We ran DFT (r2SCAN) on LiTiRuSb in F-43m, No. 216 and found that its computed band gap is 1.1 eV.
We ran HISS+SOC on PtAgCu in I4mm, No. 107 (in the unit cell of AuAgCu) and found that its computed band gap is 0.0 eV.
We ran r2SCAN+rVV10 on MgCd2F6 in P-31m, No. 162 and found that its computed band gap is 4.3 eV.
We ran DFT-LDA on Cd4SSe3 in Pmn21, No. 31 (under 4.5 GPa) and found that its computed band gap is 0.6 eV.
We ran WC on TiRu3 in Pm-3m, No. 221 and found that its computed band gap is 0.0 eV.
We ran hybrid DFT (HSE06) on NaAgO in Cmme, No. 67 and found that its computed band gap is 2.1 eV.
When Y5LiS8 in I-4, No. 82 is calculated with DD-r2SCANH, the computed band gap is 3.3 eV.
We ran DFT-LDA on MoO3 in P63, No. 173 ((10-10)-plane biaxial strain: +2.4%, cell clamped out of plane) and found that its computed band gap is 2.3 eV. As measured, unstrained MoO3 (orthorhombic alpha-MoO3, Pnma) has a band gap of 3.2 eV.